Simulation summary

r²SCANh gives AlTaO4 (space group P-4m2) (pressure: 8 GPa) a calculated energy gap of 4.3 eV.
RPBE+D3 gives cubic AlP (pressure: 3 GPa) a calculated energy gap of 1.6 eV. Experimentally, AlP (F-43m) at ambient pressure has a band gap of 2.5 eV.
GGA-PBEsol gives MnFe2Co3 (space group Pmmm) (remark: doubtful) a calculated energy gap of 0.0 eV.
PBE0@PBE predicts that NaNbO3 (space group Amm2) has a calculated energy gap of 4.6 eV. When NaNbO3 (orthorhombic perovskite, Pbcm) is measured, the band gap is 3.45 eV.